* BiTlS2 (space group R-3m), (11-20) slab, 4.1 Å thick: GGA-PBE ionization potential 4.9 eV
* Y2CdZrO6 (space group P21/c): HSE06@PBE theoretical band gap 3.4 eV
* PbSi5Ge6 (space group Cm): r²SCAN lattice constant a 17.50 Å, lattice constant b 3.997 Å, lattice constant c 8.010 Å, density 4.771 g/cm³, mean distance to the nearest neighbour 2.418 Å, β of the conventional cell 103.3 °
* InLiS2 (space group R3m): MACE-MPA-0 (machine-learned potential) (remark: without LO-TO splitting) highest zone-center phonon 390 cm-1 [observed: InLiS2 (Pna21): highest zone-centre phonon 400.4 cm⁻¹ (single crystal, polarized infrared reflectivity fit)]
* Li2ZnSi3 (space group P3m1), (11-20) surface, 8.1 Å film: GGA-PBEsol density of states within about 0.2 eV of the Fermi level 0.277 states/eV per atom
* LuKS2 (space group R-3m), (11-20) slab, 6.0 Å thick: PET-OMAD-S (machine-learned potential) surface energy 0.7 J/m2
* Ag6LiNa (space group C2/m), neutral Ag_Na defect, 32-atom host supercell: GGA-PBEsol density of states within about 0.4 eV of the Fermi level 0.277 states/eV per atom
* BiNiP (space group Pca2_1), (100) slab, 9.0 Å thick: r²SCAN density of states within about 0.2 eV of the Fermi level 0.425 states/eV per atom
* InAlSc4N6 (space group Cmmm), (010) slab, 6.7 Å thick: GGA-PBE ionization potential 3.7 eV
* In4TeSeS2 (space group Cm), 2D sheet, 1L nanosheet: r2SCAN+D4 (remark: doubtful) electron affinity 4.0 eV
* CdI2-type PtO2, 2D sheet, 4-layer-thick film: HSE03 theoretical smallest direct gap 3.342 eV
* B2 TiZn (space group Pm-3m), (110) surface, 6.6 Å film: GGA-PBE (remark: doubtful: it includes the strain energy of another functional's geometry) surface energy 2.1 J/m2
* corundum V2O3 (space group R-3c), (0001) slab, 9.5 Å thick: PBE+D2 (remark: doubtful: it includes the strain energy of another functional's geometry) surface energy 1.9 J/m2
* AlNaGe (space group P4/nmm), neutral V_Ge defect, 24-atom host supercell: GGA-PBEsol density of states within about 0.4 eV of the Fermi level 0.217 states/eV per atom
* zinc-blende GaP, (110) slab, 7.7 Å thick: DFT-LDA electron affinity 4.4 eV [observed: electron affinity 3.74 eV ((110) face, photoemission ionisation energy less the band gap)]
* GaAl2Sb3 (space group P3m1), neutral Sb vacancy (next to 1 Al and 3 Ga), 24-atom cell, from the pure elements: PBEsol+D3(BJ) (remark: doubtful: it includes the strain energy of another functional's geometry) formation energy 3.3 eV
* NbWMo (space group Fmm2), (010) surface, 11.3 Å film: GGA-PBEsol density of states within about 0.2 eV of the Fermi level 0.811 states/eV per atom
* Si3C (space group R3m), B substituting for C, 25% B: DFT-LDA (remark: doubtful) density of states within about 0.4 eV of the Fermi level 0.167 states/eV per atom
* rock-salt TaC (space group Fm-3m), neutral O_i defect, in the tantalum-rich limit, using a cell of 32 atoms: MACE-MPA-0 (machine-learned potential) formation energy 2.4 eV
* NiRuSi (space group Pm), neutral V_Ni defect (site 3 of 4), 24 atoms per supercell, pure elements as reference: GGA-PBEsol formation energy 1.5 eV
* Al2In3N5 (space group R3m), Sn_In defect (site 2 of 3), substitution level 1/12: GGA-PBE lattice constant a 3.381 Å, lattice constant c 42.00 Å, mean distance from the doped site to its 4 nearest neighbours 2.098 Å, change in volume per atom 0.393 %
* TiSiC2 (space group P6_3mc), (11-20) slab, 8.1 Å thick: GGA-PBEsol electron affinity 3.7 eV
* Al2Cd (space group I4/mmm), neutral Cd vacancy, 27-atom cell, Cd-rich: PET-MAD-S 1.6 (machine-learned potential) formation energy 0.2 eV
* CoNiO3 (space group R3c): GGA-PBE density 6.165 g/cm³, mean distance to the nearest neighbour 1.902 Å, lattice constant a 4.850 Å, lattice constant c 13.14 Å, mean distance from Ni to its 6 nearest neighbours 1.951 Å, mean distance from Co to its 6 nearest neighbours 1.926 Å